Simulation summary

crystal & space group & case & observed & functional & remark & ω$_{max}$(Γ) [1/cm] \\
\hline
rhombohedral niobium(IV) sulfide & R3m, No. 160 & constrained to the NbSe$_{2}$ lattice & unstrained NbS2 (3-layer polytype, R3m): highest zone-centre phonon 450 cm⁻¹ (Raman spectroscopy) & HSE06+D3(BJ) & without LO-TO splitting & 392 \\
orthorhombic Ga$_{3}$InNP$_{2}$As & Pmm2, No. 25 & ε$_{biax}$ = -1.5% in the (001) plane & - & r²SCAN & without LO-TO splitting & 563 \\